Within PBEsol, RbSnGaF6 in P1 (on the lattice of RbSnAlF6) (remark: doubtful) is found to have a mean nearest-neighbor separation of 2.030 Å and an average nearest-neighbor distance at the 6-coordinate Ga site of 1.901 Å. Sn4Ge7Si in P3m1 (-2% biaxial strain in the (0001) plane) was studied in MACE-MPA-0 (machine-learned potential), where its energy relative to the unstrained structure equals 7.501 meV per atom and its average in-plane stress (σxx + σyy)/2 (tensile > 0) equals -2.278 GPa. Within PBEsol, CaTl2Br4 in C2/m (remark: doubtful: the cells may differ in a second way, such as a distortion that only some of them made, so their differences needn't come from the stated change) is found to have a static dielectric constant κ of 12.8. LaCuAuGe2 in F222 was studied in vdW-DF-C09, where its mean density of states in a window of roughly ±0.4 eV centred on EF equals 0.271 states/eV per atom. Within PBEsol+DMFT, IrNi2Cu in P4/mmm is found to have a largest paramagnetic-state d-shell local moment at long times of 0.149 μ_B, a max. instantaneous d moment of 1.039 μ_B and a ratio of the quasiparticle effective mass to the band mass of 1.400. Within SevenNet-l3i5 (machine-learned potential), CuAgIn4 in P4/mmm is found to have a heat of formation of -0.02 eV atom⁻¹. Within DD-r²SCANH, SrCaAsCl in R3m is found to have a computed bandgap of 2.58 eV. beta-NiMn (+4.5% uniaxial strain along [001]) was studied in PET-OMat-S (machine-learned potential), where its V/N equals 12.4 A^3/atom. Experiment gives unstrained NiMn (Pm-3m) a volume of 13.23 Å³/atom (diffraction). Fe2Ni3Au in P4/mmm was studied in r2SCAN (remark: doubtful: it relaxed to a cell whose proportions differ from the given one's by over 8%), where its mean density of states in a window of roughly ±0.2 eV centred on EF equals 0.675 states/eV per atom, its spin polarization P close to the Fermi level equals -61.10 %, its Hill-averaged shear modulus GH equals 38.36 GPa, its Young's modulus E in the Hill approximation equals 107.6 GPa, its C11 equals 242.9 GPa and its C12 equals 123.1 GPa. LiTiCu4 in F-43m (on the lattice of LiZrCu4) was studied in HSE06 (remark: without LO-TO splitting), where its maximum zone-center phonon frequency (no LO-TO splitting) equals 324 1/cm. Within r2SCAN, HfSb2 in P4/nmm (remark: without LO-TO splitting) is found to have a maximum zone-center phonon frequency (no LO-TO splitting) of 198 1/cm. SbGaSO6 in P312 was studied in PBEsol, where its C13 equals 97.39 GPa, its C33 equals 220.8 GPa, its C44 equals 64.60 GPa, its Voigt-Reuss-Hill Poisson ratio ν_VRH equals 0.355, its polycrystalline longitudinal sound velocity equals 6.624 km/s and its transverse sound velocity vt of the polycrystalline aggregate equals 3.136 km/s.